- monoclinic Au₂CO₃ (space group P2₁/m): r2SCAN+D3(BJ) calculated direct band gap 1.325 eV
- plattnerite (PbO₂): DFT (PBEsol) atomic volume 14 A^3/atom [experiment: volume = 13.87 Å³/atom (diffraction)]
- L12 AgCu₃: EAM (force field) polycrystalline shear modulus in the Voigt-Reuss-Hill approximation 20.07 GPa, Young's modulus (Voigt–Reuss–Hill average) 56.66 GPa, elastic stiffness c11 116.1 GPa, elastic stiffness c12 102.9 GPa, elastic stiffness c44 40.37 GPa, ν (Hill average) 0.412
- orthorhombic Cd₄MgHgSe₄Te₂ (space group Pmm2): r2SCAN0+SOC atomic volume 30 A^3/atom
- monoclinic Cs₂NiRhS₄ (space group P2/c), -2% strain applied along the [010] axis: HSE12 atomic volume 22 A^3/atom
- orthorhombic TiNAt (space group Pmmn), in the HfNAt lattice: r2SCAN+D3(BJ) polycrystalline shear modulus in the Voigt-Reuss-Hill approximation 19.42 GPa, Young's modulus (Voigt–Reuss–Hill average) 44.06 GPa, ν (Hill average) 0.135
- TiMoCu4Ag2 (space group P-4m2): DFT (PBEsol) net spin moment 0.5 Bohr magnetons per atom
- orthorhombic SiN (space group Pnnm), under 8 GPa pressure: MACE-MPA-0 (machine-learned potential) (remark: doubtful: it relaxed to a cell whose proportions differ from the given one's by over 8%) atomic volume 11 A^3/atom
- hexagonal MgYAg₂ (space group P6₃/mmc): DFT (PBEsol) atomic volume 21 A^3/atom
- trigonal HgZn₃S₃Se (space group P3m1): PET-OMAD-S (machine-learned potential) (remark: without LO-TO splitting) maximum zone-center phonon frequency (no LO-TO splitting) 328 1/cm
- cubic TiIr (space group Pm-3m), under 8 GPa pressure: DFT (PBEsol) average DOS within approximately ±0.2 eV of the Fermi level 1.651 states/eV per atom
- orthorhombic AgScInAl (space group Pmmm), +1.5% axial strain along [010] at fixed cross-section: rSCAN calculated band gap Eg 0.0 eV
- tetragonal BaSrTi₂O₆ (space group P4/mmm), biaxially strained by -0.8% in the (001) plane: PET-OMat-S (machine-learned potential) energy relative to the unstrained structure 1.691 meV per atom, mean biaxial stress (tension positive) -2.719 GPa
- tetragonal Si₃Ge₇ (space group I-4m2): DFT (r2SCAN) ρ_calc 4.488 g/cc, mean NN distance 2.417 Å, length of lattice vector a 3.958 Å, lattice parameter c 27.99 Å, ⟨d⟩ from the Si site to its 4 NNs 2.391 Å
- orthorhombic HfMoZr₂Si₄ (space group Pmmm): DFT (r2SCAN) atomic volume 17 A^3/atom
- Rh5Co (space group Cmmm): SevenNet-0 (machine-learned potential) polycrystalline shear modulus in the Voigt-Reuss-Hill approximation 71.22 GPa, Young's modulus (Voigt–Reuss–Hill average) 195.3 GPa, ν (Hill average) 0.371, longitudinal wave velocity of the polycrystalline aggregate 5.476 km/s, polycrystalline shear wave velocity 2.478 km/s, Debye temperature from elastic constants 347.8 K
- Cu4Zn2SiGeSe6Te2 (space group Pm), +3.6% shear strain between [010] and [100]: DFT (PBEsol) energy relative to the unstrained structure 2.849 meV per atom, shear stress 1.143 GPa
- TaCo2 (space group Fd-3m): PBEsol+SOC net spin moment 0.2 Bohr magnetons per atom
- La2CCl2 (space group P-3m1): LDA+U (remark: doubtful: the gap is so narrow that the bands may be inverted) conduction-band effective mass 0.44 m0
- triclinic GaSe₂ (space group P1), +1.6% strain applied along the [100] axis: hybrid DFT (HSE06) atomic volume 27 A^3/atom
- orthorhombic Hf₂Pt₃Ru₃ (space group Pmmm): rev-vdW-DF2 (remark: doubtful: it includes the strain energy of another functional's geometry) E_f -0.7 eV atom⁻¹
- Zr2HfS2Se4 (space group P3m1), -0.75% biaxial strain in the (0001) plane: hybrid DFT (HSE06) calculated band gap Eg 0.9 eV
- hexagonal Ni₃In₂Bi (space group P6/mmm), P6/mmm site ordering, fraction of unlike pairs = 33%: MACE-MPA-0 (machine-learned potential) (remark: doubtful: a label or description may not fit the structure that was computed) relative energy vs. P-6m2 ordering 13.85 meV per atom
- rhombohedral SrPdSb₂O₆ (space group R3): hybrid DFT (HSE06) calculated direct band gap 1.543 eV
- orthorhombic Pd₃Se (space group Cmcm): MACE-MPA-0 (machine-learned potential) (remark: without LO-TO splitting) maximum zone-center phonon frequency (no LO-TO splitting) 209 1/cm
- PdTe5 (space group C2/m): DFT (r2SCAN) average DOS within approximately ±0.2 eV of the Fermi level 0.143 states/eV per atom
- ZnInSiN3 (space group Cc): hybrid DFT (HSE06) ⟨d⟩ from the Si site to its 4 NNs 1.753 Å
- rhombohedral P₂S₂Se (space group R-3m): PET-OMat-S+D3(BJ) (machine-learned potential) (remark: without LO-TO splitting) maximum zone-center phonon frequency (no LO-TO splitting) 385 1/cm
- tetragonal Ti₂Ir₂Co₂ZnAl (space group P-4m2): r2SCAN+rVV10 average DOS within approximately ±0.2 eV of the Fermi level 0.314 states/eV per atom, spin polarization near the Fermi level 72.65 %, largest local spin magnetic moment μ_spin 1.071 μB
- monoclinic In₃PAsSb (space group Pm), -2.4% strain applied along the [100] axis: DFT (r2SCAN) (remark: doubtful) k (589 nm) 0.985
- orthorhombic Zr₂NiAu (space group Pmc2₁): hybrid DFT (HSE06) atomic volume 18 A^3/atom
- SrCuSBr (space group P4/nmm): WC (remark: doubtful: it includes the strain energy of another functional's geometry) E_f -1.2 eV atom⁻¹